Rb2UO4 (I4/mmm, #139)
functional: r2SCAN+D3(BJ)
static relative permittivity: 10.9

fcc Ar
functional: HSE06+D3
computed band gap: 10.19 eV
expt.: band gap 14.2 eV (exciton series limit in absorption and reflection)

CaSO3 (P21/c, #14)
functional: GW (G₀W₀@PBEsol)
computed lowest direct bandgap: 7.588 eV

layered perovskite K2MnF4
functional: SevenNet-0 (machine-learned potential)
elastic tensor component C44: 9.20 GPa
Poisson's ratio from the Hill-averaged bulk and shear moduli: 0.317
speed of sound (longitudinal, polycrystalline): 4.433 km s⁻¹
transverse acoustic velocity vT in polycrystalline form: 2.295 km s⁻¹
ΘD (elastic): 295.5 K

CuAg3Si2Se6 (P1, #1), at 6 GPa
functional: HSE06
computed lowest direct bandgap: 1.416 eV

CsAcTe2 (P63/mmc, #194)
functional: PBEsol
Hill shear modulus: 13.27 GPa
Hill Young's modulus EH: 33.79 GPa
elastic tensor component C11: 41.20 GPa
elastic tensor component C12: 17.19 GPa
elastic tensor component C13: 16.82 GPa

V2RuNi2Si4 (P3m1)
functional: PBEsol+DMFT
computed band gap: 0.00 eV

MnCu4Hg5 (P4/mmm), -1.2% biaxial strain in the (001) plane
functional: r2SCAN
density of electronic states g(E) within roughly 0.2 eV on either side of the Fermi level: 0.288 states/eV per atom
spin polarisation in the vicinity of the Fermi level: -9.52 %
largest on-site spin moment: 4.119 Bohr magnetons
mean in-plane stress σ∥ (positive = tensile): -1.425 GPa

Cu2Al9 (P21/c, #14)
functional: PET-OMat-S (machine-learned potential)
average volume per atom: 16.0 Å^3/atom

Ti2Ta3Si4 (P21/c, #14), on the lattice of Hf2Ta3Si4
functional: LDA
density of electronic states g(E) within roughly 0.4 eV on either side of the Fermi level: 0.480 states/eV per atom

FrLiHgS2 (I-4m2, #119)
functional: r2SCAN
reciprocal of the direction-averaged inverse hole effective mass: 0.617 m_e
median optical excitation energy: 6.090 eV

VCuGa2 (P4/mmm, #123)
functional: PBEsol+DMFT
largest local d moment surviving at long times in the paramagnet: 0.279 Bohr magnetons
largest instantaneous d-shell moment m_inst: 1.905 Bohr magnetons
quasiparticle mass enhancement factor m*/mb: 1.295

V2FeC2 (Cmc21, #36)
functional: PBEsol
formation energy per atom: -0.29 eV per atom

Zr5NbC5 (C2/m, #12)
functional: r2SCAN
density of electronic states g(E) within roughly 0.4 eV on either side of the Fermi level: 0.314 states/eV per atom

Ba2Rh2Zn (R-3m, #166), +1.6% biaxial strain in the (10-10) plane, other dimensions held
functional: PBEsol
total energy per atom referenced to zero strain: 2.265 meV per atom
mean in-plane stress σ∥ (positive = tensile): 0.827 GPa

AlSeCl (Pmmn, #59), at 1 GPa
functional: TASK
computed lowest direct bandgap: 2.782 eV